First-principles data

- diamond cubic elemental tin: AM05 a-axis lattice constant 6.556 angstrom; vs measured: a = 6.49 Å (293 K, semiconducting tin)
- tetragonal manganese distannide (I4/mcm): SCAN a-axis lattice constant 6.713 angstrom, c lattice constant 5.536 angstrom; vs measured: a = 6.66, c = 5.44 Å (CuAl2 type, X-ray diffraction)
- orthorhombic In2La2BaS7 (Pbam): BLYP a-axis lattice constant 12.003 angstrom, lattice parameter b 12.888 angstrom, c lattice constant 4.155 angstrom
- monoclinic Ga3CuK2Se6 (C2/c): revTPSS a-axis lattice constant 11.075 angstrom, lattice parameter b 11.094 angstrom, c lattice constant 20.949 angstrom, interaxial angle β 97.65 deg
- sylvanite AuAgTe4: r2SCAN-L a-axis lattice constant 9.032 angstrom, lattice parameter b 4.647 angstrom, c lattice constant 10.271 angstrom, interaxial angle β 123.70 deg; vs measured: b = 4.478 Å (X-ray structure refinement, on the paper's own axes)
- hexagonal Ga3SmK3B12S12I (P6_322): r2SCAN a-axis lattice constant 12.940 angstrom, c lattice constant 9.311 angstrom; vs measured: a = 12.921, c = 9.318 Å (293 K, diffraction)
- claudetite (diarsenic trioxide) (P2_1/c): rVV10 a-axis lattice constant 4.559 angstrom, lattice parameter b 12.855 angstrom, c lattice constant 6.761 angstrom, interaxial angle β 127.03 deg; vs measured: a = 4.546, b = 13.001 Å (X-ray diffraction, on the paper's own axes)
- LuMnO3 (P63cm): rev-vdW-DF2 a-axis lattice constant 6.001 angstrom, c lattice constant 11.451 angstrom; vs measured: a = 6.038 Å (single crystal, 295 K, single-crystal X-ray diffraction)
- B20 CoSi (P213): PBEsol a-axis lattice constant 4.386 angstrom; vs measured: a = 4.447 Å (FeSi type (B20), X-ray diffraction)
- rhombohedral BFO (R3c): rev-vdW-DF2 a-axis lattice constant 5.586 angstrom, c lattice constant 13.761 angstrom; vs measured: a = 5.571, c = 13.868 Å (rhombohedrally distorted perovskite, single crystal, 300 K, hexagonal setting, single-crystal X-ray diffraction)
- delafossite CuLaO2 (R-3m): PBEsol a-axis lattice constant 3.824 angstrom, c lattice constant 16.756 angstrom; vs measured: a = 3.833, c = 17.092 Å (delafossite)
- chalcopyrite copper iron disulfide: vdW-DF-cx a-axis lattice constant 5.196 angstrom, c lattice constant 10.227 angstrom; vs measured: a = 5.292, c = 10.407 Å (α-chalcopyrite, tetragonal, powder, X-ray diffraction)
- eulytite (bismuth orthosilicate): HSE06+D3 a-axis lattice constant 10.202 angstrom; vs measured: a = 10.287 Å (diffraction)
- calcite-type vanadium(III) borate: AM05 a-axis lattice constant 4.597 angstrom, c lattice constant 14.436 angstrom; vs measured: a = 4.573, c = 14.32 Å (diffraction)
- K2Sn2S5 (C2/c): r2SCAN0 a-axis lattice constant 11.106 angstrom, lattice parameter b 7.834 angstrom, c lattice constant 11.580 angstrom, interaxial angle β 108.45 deg
- orthorhombic cerium monosilicide (Pnma): LDA a-axis lattice constant 8.116 angstrom, lattice parameter b 3.795 angstrom, c lattice constant 5.655 angstrom; vs measured: a = 8.301, b = 3.966, c = 5.965 Å (295 K, neutron powder diffraction, on the paper's own axes)
- B2 ScIr (Pm-3m): PBE+D3 a-axis lattice constant 3.191 angstrom; vs measured: a = 3.206 Å (diffraction)
- orthorhombic CsGeB3O7 (Pna2_1): vdW-DF3-opt2 a-axis lattice constant 9.564 angstrom, lattice parameter b 9.690 angstrom, c lattice constant 7.027 angstrom; vs measured: a = 9.542, b = 9.823, c = 7.009 Å (293 K, diffraction, on the paper's own axes)
- 1T-platinum(IV) sulfide: optB88-vdW a-axis lattice constant 3.598 angstrom, c lattice constant 5.077 angstrom; vs measured: a = 3.55, c = 5.03 Å (CdI2 type (C6))
- cubic Laves phase Ir2La: vdW-DF2 a-axis lattice constant 7.979 angstrom; vs measured: a = 7.686 Å (diffraction)
- cubic Laves phase Rh2Sm: revTPSS a-axis lattice constant 7.512 angstrom; vs measured: a = 7.539 Å (MgCu2 type)
- tetragonal Tl2212 (I4/mmm): vdW-DF3-opt2 a-axis lattice constant 3.843 angstrom, c lattice constant 29.870 angstrom; vs measured: a = 3.85, c = 29.55 Å (2212, tetragonal)
- Mn2Nb Laves phase: BEEF-vdW a-axis lattice constant 4.845 angstrom, c lattice constant 7.964 angstrom; vs measured: a = 4.88, c = 7.98 Å (C14 Laves, MgZn2-type, 100 K, single crystal XRD)
- chalcopyrite copper gallium selenide: HSE06+D3 a-axis lattice constant 5.561 angstrom, c lattice constant 10.958 angstrom; vs measured: a = 5.618 Å
- tetragonal AgTi2 (I4/mmm): PBE0 a-axis lattice constant 2.945 angstrom, c lattice constant 11.820 angstrom; vs measured: a = 2.96, c = 11.85 Å (MoSi2 type (C11b), converted to the accepted unit cell)
- brucite magnesium dihydroxide: HSE06+D3 a-axis lattice constant 3.119 angstrom, c lattice constant 4.582 angstrom; vs measured: a = 3.147, c = 4.769 Å (brucite, 299 K, X-ray diffraction)
- delta-SnAu: PBE0 a-axis lattice constant 4.368 angstrom, c lattice constant 5.600 angstrom; vs measured: a = 4.322, c = 5.522 Å (B8_1)
- ilmenite nickel titanium oxide: AM05 a-axis lattice constant 5.000 angstrom, c lattice constant 13.565 angstrom; vs measured: a = 5.044, c = 13.819 Å (ilmenite)
- rhombohedral chromium(III) sulphate (R-3): r2SCAN+D4 a-axis lattice constant 8.094 angstrom, c lattice constant 21.990 angstrom; vs measured: a = 8.132, c = 21.943 Å (hexagonal)
- hexagonal Rh3Th7 (P6_3mc): PBE0 a-axis lattice constant 9.979 angstrom, c lattice constant 6.317 angstrom; vs measured: a = 10.031, c = 6.287 Å (D102)
- RbOs2O6 (Fd-3m): r2SCAN0 a-axis lattice constant 10.056 angstrom; vs measured: a = 10.114 Å (β-pyrochlore)
- cubic Laves phase LuAl2 (Fd-3m): r2SCAN0 a-axis lattice constant 7.718 angstrom; vs measured: a = 7.742 Å (powder XRD)